formula & space group & system & method & computed band gap [eV] & measured \\
\hline
SnPtS2Se2 & No. 12 & +1.6% uniaxial strain along [001] & optB88-vdW & 0.26 & - \\
BaCuSn & No. 129 & - & HISS+SOC & 0.00 & - \\
ordered CdSe0.5Te0.5 & No. 115 & -2.25% uniaxial strain along [001] & HSE06 & 1.36 & - \\
ordered GeS1.5Se0.5 & No. 1 & - & r²SCAN+D3(BJ) & 2.01 & - \\
α-Ti & No. 194 & +1% biaxial strain in the (10-10) plane & HSE06 & 0.00 & unstrained Ti (P63/mmc): band gap 0 eV (a metal, no gap) \\
KTlI2 & No. 160 & on the lattice of RbTlI2 & DD-r²SCANH & 4.73 & - \\
Zr3Pd4As4 & No. 121 & on the lattice of Zr3Pd4Sb4 & HSE06 & 0.77 & - \\
RuNi2Si3 & P4/mmm & on the lattice of RuNi2Ga3 & AM05 & 0.00 & - \\
TiNbCN & No. 51 & - & r2SCAN & 0.00 & - \\
Sc2MgSi2 & No. 127 & - & LDA & 0.00 & - \\
cubic BAs & No. 216 & - & MS2 & 1.55 & band gap 1.82 eV (cubic (zinc blende), single crystal, 300 K, UV-visible absorption) \\
MgYAuGa & No. 216 & +2% uniaxial strain along [110], other dimensions held & TM & 0.00 & - \\
Al7As5Sb2 & No. 160 & at 3 GPa & optB86b-vdW & 0.43 & - \\
BaSrAuAg & No. 216 & - & HSE06 & 0.00 & - \\
BaAu2BAs & No. 107 & on the lattice of BaIr2BAs & HSEsol & 0.00 & - \\
η-Mn3N2 & No. 139 & -2.4% uniaxial strain along [001], other dimensions held & PBEsol+DMFT & 0.00 & - \\